CsLaSi2O6 (P4/mmm) / PET-OMAD-S (machine-learned potential) / volume 10.8 Å³/atom
Mn3MoO6 (R-3) / GW (G₀W₀@r2SCAN) / onset of strong absorption (10 per μm) 0.896 eV / refractive index at 193 nm 2.171 / extinction coefficient at 193 nm 0.894
yavapaiite-type SrGeP2O8 (C2/m), under biaxial strain of +1.2% in the (001) plane / r²SCAN / volume 12.4 Å³/atom; vs observed: unstrained SrGeP2O8 (C2/c): volume 12.17 Å³/atom (293 K, diffraction)
IrMn3Ag2 (Pm), under biaxial strain of -1% in the (001) plane / PBEsol / density of states within about 0.2 eV of the Fermi level 0.703 states/eV per atom / spin polarisation near the Fermi level -7.23 % / largest spin moment on one atom 3.634 μB / energy relative to the unstrained cell 1.508 meV/atom / mean in-plane stress, positive in tension -1.654 GPa
Rh2Pt5 (C2/m), [100] axis strained uniaxially by +2% / r²SCAN / lattice constant a 8.902 Å / lattice constant b 3.868 Å / lattice constant c 6.150 Å / density 18.73 g/cm³ / mean distance to the nearest neighbour 2.727 Å / shortest distance from Pt to its first shell of neighbours 2.720 Å
In4GaB2P7 (Imm2), in the In4GaB2As7 lattice / HSE06 / computed band gap 1.02 eV
C4H9PO4S (Pc), +3% [001] uniaxial strain, lateral dimensions fixed / r2SCAN+rVV10 / hole mass (harmonic mean over directions) 1.883 m_e
Tl2NaLaF6 (I4/m) / HSE06 / mean electron effective mass 0.50 m_e
Mg2SnO4 (C2/m), [100] axis strained uniaxially by -0.75% / HSE06 / computed smallest direct gap 4.523 eV / hole mass (harmonic mean over directions) 1.870 m_e / energy relative to the unstrained cell 0.021 meV/atom / uniaxial stress, positive in tension 0.163 GPa
LuOs2Ge2 (I4/mmm) / r²SCAN / lowest optical phonon at the zone centre (negative if imaginary) 70.69 cm⁻¹
LaTiAl2O6 (P4/mmm), in the LaYAl2O6 lattice / r²SCAN / computed band gap 0.00 eV
Cu2CdGeS2Te2 (Fmm2), +0.75% uniaxial strain along [001] / r²SCAN / volume 24.0 Å³/atom
CdZn3Se3Te (Ima2) / PBEsol / mean electron effective mass 0.07 m_e
In2Ga2BAs5 (Cm) / r²SCAN / computed smallest direct gap 0.461 eV
Ag2ZnSiSe2Te2 (C2) / HSEsol / computed smallest direct gap 1.126 eV
MoNi3 (Pmmm) / HSE06 / bulk modulus 243 GPa